First-principles data

We ran r2SCAN on Ag2BaHfSb4 [P4mm, no. 99] and found that its density of electronic states g(E) within roughly 0.2 eV on either side of the Fermi level is 0.348 states/eV per atom.

When Cd2SeTe [P3m1, no. 156] is calculated with PBEsol, the V/N is 30.9 A^3/atom.

We ran revPBE on Mo [Im-3m] (at 1.5 GPa) and found that its density of electronic states g(E) within roughly 0.2 eV on either side of the Fermi level is 0.630 states/eV per atom, its mean Fermi velocity ⟨vF⟩ is 7.849 10⁵ m/s, its polarization-averaged intraband plasma energy is 8.572 eV and its direction-averaged resistivity scaling figure of merit (ρ0λ) is 6.067 10⁻¹⁶ Ω m². When Mo (Im-3m) is measured, the product of resistivity and mean free path is 6.2 10⁻¹⁶ Ω m² (film, 295 K, by Fuchs' model, Fuchs-Sondheimer fit of resistivity against thickness). When Mo (Im-3m) at ambient pressure is measured, the plasma energy is 5.78 eV (from infrared Drude fit, optical).

We ran PBEsol on Zn2ScAl3O8 [R-3m] and found that its Debye temperature ΘD from the average sound velocity is 699.9 K.

We ran PBE+U on CoO6Rb2Se2 [C2/m, no. 12] and found that its total magnetic moment per atom is 0.00 μ_B/atom.

We ran LDA on GeSi [P63/mmc, no. 194] (at 4 GPa) and found that its calculated bandgap energy is 0.00 eV. As measured, Si0.5Ge0.5 (alloy, amorphous) has an optical gap of 1.43 eV (film, hydrogenated a-Si,Ge:H, about 50 at.% Ge, magnetron sputtered, Tauc plot).

We ran MS2 on Ag2LiSb [Fm-3m, no. 225] and found that its calculated bandgap energy is 0.00 eV.

When HfZrCN [R3m] is calculated with PET-MAD-S 1.6 (machine-learned potential), the V/N is 12.4 A^3/atom.

We ran PBEsol on Ag2PSe [R-3m, no. 166] (at 5 GPa) and found that its ΔV/V is -4.388 %.

When HfNbO4 [P-4m2, no. 115] (-1% uniaxial strain along [001]) is calculated with PBEsol, the density of electronic states g(E) within roughly 0.2 eV on either side of the Fermi level is 0.648 states/eV per atom, the elastic strain energy is 1.306 meV per atom and the uniaxial stress σ (positive in tension) is -3.472 GPa.

We ran PBEsol on KCuH3 [I4/mcm] (-1.2% uniaxial strain along [110]) (remark: doubtful: the cells may differ in a second way, such as a distortion that only some of them made, so their differences needn't come from the stated change) and found that its frequency of the lowest Γ-point optical mode (negative values denote imaginary frequencies) is 80.16 1/cm.

When Hg8SSe3Te4 [C2/m, no. 12] is calculated with PET-MAD-S 1.6 (machine-learned potential), the V/N is 25.8 A^3/atom.

We ran PBEsol on Fe2Mn2Ni11Pd [Amm2, no. 38] and found that its total magnetic moment per atom is 1.20 μ_B/atom.

We ran rev-vdW-DF2 on Mo3Se2Te6W [P3m1, no. 156] (+3% uniaxial strain along [1-100]) and found that its electron effective mass is 0.80 mₑ.

When NiSc3Si3 [C2/m, no. 12] (-4.5% biaxial strain in the (001) plane, other dimensions held) is calculated with PBE, the density of electronic states g(E) within roughly 0.4 eV on either side of the Fermi level is 0.555 states/eV per atom.

When CHf2N4Ti3 [R-3m, no. 166] is calculated with rSCAN, the density of electronic states g(E) within roughly 0.2 eV on either side of the Fermi level is 0.365 states/eV per atom.

When RuCoSi4 [R-3m] (at 3 GPa) is calculated with PBE, the ΔV/V is -1.670 %.

When ReW [Cmmm, no. 65] is calculated with PBEsol, the density of electronic states g(E) within roughly 0.2 eV on either side of the Fermi level is 0.851 states/eV per atom and the mean Fermi velocity ⟨vF⟩ is 6.815 10⁵ m/s.

When Au is calculated with RPBE, the bulk modulus B is 121 GPa. Experimentally, it has a bulk modulus of 180 GPa (fcc).

We ran PBE on CaCl5Co [C2/c, no. 15] and found that its calculated bandgap energy is 0.00 eV.

When a 2D sheet of SSn (+0.75% biaxial strain in its plane) is calculated with LDA (remark: doubtful), the electron effective mass is 0.16 mₑ.

We ran PBEsol on Bi3In3SbTl [Amm2, no. 38] and found that its density of electronic states g(E) within roughly 0.2 eV on either side of the Fermi level is 0.319 states/eV per atom.

We ran r²SCAN+rVV10 on Ge2SeTe [Pmn21, no. 31] (+1.12% shear strain between [001] and [010]) and found that its mean nearest-neighbour distance is 2.639 Å, its minimum first-shell distance around Se is 2.540 Å and its maximum first-shell bond length around selenium is 2.606 Å.

We ran MACE-MPA-0 (machine-learned potential) on Si2TaZr [R-3m, no. 166] (remark: without LO-TO splitting) and found that its top zone-centre optical mode is 347 1/cm.